[DFT-HSE06] ZnGeP2 (zinc germanium phosphide) (Aem2, no. 39): volume = 20.2 Å³ per atom [observed: ZnGeP2 (I-42d): volume 20.05 Å³/atom (diffraction)]
[DFT-r2SCAN] Sn3ZnN2 (P63/mmc, no. 194): volume = 16.7 Å³ per atom